DFT results

Compound; Space group; Case; Theory; Remark; Calculated bandgap energy [eV]; lab value
TaNbN2; No. 25; pressurized to 15 GPa; PBE; -; 0.00; -
β1-divanadium hydride; -; (001) plane strained biaxially by +3%; PBE; -; 0.00; unstrained VH0.5 (alloy): band gap = 0 eV (a metal, no gap)
Pb2HfTiO6; No. 25; -; AM05; -; 2.38; -
CdZnS2; No. 115; -; HSE06@PBE; -; 2.34; -
HfZr3O8; P-4m2; -3% uniaxial strain along [110]; GW (G0W0 from PBE); -; 5.63; -
Y3GeN3O2; No. 42; with the lattice vectors of La3GeN3O2; revTPSS; doubtful: a control may not isolate what it is meant to, or may not be quite as described; 2.56; -
Ru2Rh3Co3; P3m1; -; PBEsol; -; 0.00; -
Mo2Se3Te; P3m1; +0.75% uniaxial strain along [0001]; HSE06@PBE; -; 1.05; Mo2Se3Te (alloy, P63/mmc): optical gap = 1.42 eV (1 layer, photoluminescence peak)
Nb2TiRe; No. 10; (001) plane strained biaxially by -1.2%; PBE; -; 0.00; -
barium nonahydridorhenate (BaReH9); No. 194; with the lattice vectors of SrReH9; PBEsol; -; 3.36; -
SiGeO4; No. 4; -; PBEsol; -; 4.41; -
Rb2KInF6; No. 225; (001)-plane biaxial strain: +3.6%, cell clamped out of plane; r2SCAN; -; 6.04; -
La3Si2; P4/mbm; -; r2SCAN; -; 0.00; -
ScInN2; No. 164; -; LDA; -; 0.59; -
Ba3Cd2Sb4; No. 12; under uniaxial strain of +2% in the [010] direction, other dimensions fixed; LAK; -; 0.00; -
α-quartz beryllium fluoride; No. 152; shear strain of +0.75% between the [11-20] and [0001] directions; HSE06@PBE; -; 10.43; -